Calculated properties

YLuP4C4 [P4/m]; DFT-PBEsol; E_f: 0.35 eV per atom
Mg3ZnO4 [Cmmm], [010] axis strained uniaxially by -2.4%; rigid-ion Morse (force field) (remark: without LO-TO splitting); top zone-centre optical mode: 717 cm-1
BaHgF4 [R-3m]; PET-MAD-S 1.6 (machine-learned potential) (remark: without LO-TO splitting); top zone-centre optical mode: 313 cm-1
Ir2Ni2SiGe3 [Pm]; DFT-PBE; density of states within about 0.2 eV of the Fermi energy: 0.323 states/eV per atom
VAsO5 [Pmn21], -0.75% equibiaxial strain in (001); PBE+D3(BJ); cell parameter a: 3.569 Å; unit-cell parameter b: 4.639 Å; cell length c: 11.02 Å; density: 3.747 g/cc; mean distance to the closest neighbouring atom: 1.716 Å; shortest O nearest-neighbour distance: 1.584 Å
CoNiSi2 [Pmn21], +1% equibiaxial strain in (001); DFT-PBE; density of states within about 0.2 eV of the Fermi energy: 0.333 states/eV per atom
Bi2ScAlO6 [P4/mmm]; DFT-PBE; density: 8.000 g/cc; mean distance to the closest neighbouring atom: 2.079 Å; cell parameter a: 5.526 Å; cell length c: 3.983 Å; mean Sc-site bond distance (CN = 6): 2.031 Å
CrTaS4 [P-6m2], under 0.5 GPa pressure; rev-vdW-DF2; atomic volume: 17.5 Å^3/atom
In3GaAs2Sb2 [R3m]; DFT (LDA); atomic volume: 29.4 Å^3/atom
hexagonal Ni2In [P63/mmc], under 16 GPa pressure; BLYP; calculated band-gap energy: 0.00 eV
TaMo2ReS8 [P2/m]; rev-vdW-DF2; E_f: -0.76 eV per atom
zinc blende MgSe; DFT-PBE; atomic volume: 26.9 Å^3/atom
Al2SnO5 [P-1]; SevenNet-l3i5 (machine-learned potential); atomic volume: 10.9 Å^3/atom
LiCuIn2Se4 [I-4], -2.4% equibiaxial strain in (001); DFT-PBE; atomic volume: 25.6 Å^3/atom
γ-TiCu [P4/nmm], [100] axis strained uniaxially by +1.6%; SevenNet-l3i5 (machine-learned potential); energy relative to the unstrained structure: 0.658 meV/atom; stress along the uniaxial loading direction (positive for tension): 0.923 GPa
rock salt CdTe, -4.5% biaxial strain in (001), no Poisson relaxation; PBE+D3(BJ); density of states within about 0.2 eV of the Fermi energy: 0.380 states/eV per atom; average Fermi velocity: 6.501 10⁵ m/s; energy relative to the unstrained structure: 56.06 meV/atom; ⟨σ_∥⟩ (tension positive): -8.377 GPa
TaNiGeSi [Pm]; DFT-PBEsol; calculated band-gap energy: 0.00 eV
InGaAsP [Cm], -3% equibiaxial strain in (010); SCAN; average electron effective mass: 0.08 m₀
TiCuAl2 [Cmmm], constrained to the TiTaAl2 lattice; DFT-PBEsol; calculated band-gap energy: 0.00 eV
Sc4In3N7 [C2/m]; PET-OMat-S (machine-learned potential); wavenumber of the lowest-lying optical phonon at the Brillouin zone centre (negative if imaginary): 109.6 cm-1
Sn2AsBr [Pmn21], +2% equibiaxial strain in (010); DFT-HSE06; calculated lowest direct bandgap: 1.147 eV
antifluorite Na2S [Fm-3m]; DFT-PBE; atomic volume: 23.5 Å^3/atom; vs experiment: volume 23.39 Å³/atom (diffraction)
CrFeZnTl [P4mm]; DFT-PBE (remark: not the ground state); net spin moment: 1.39 Bohr magnetons per atom
TiSi [Cmmm], [001] axis strained uniaxially by -1%; DFT-PBE; density of states within about 0.2 eV of the Fermi energy: 0.541 states/eV per atom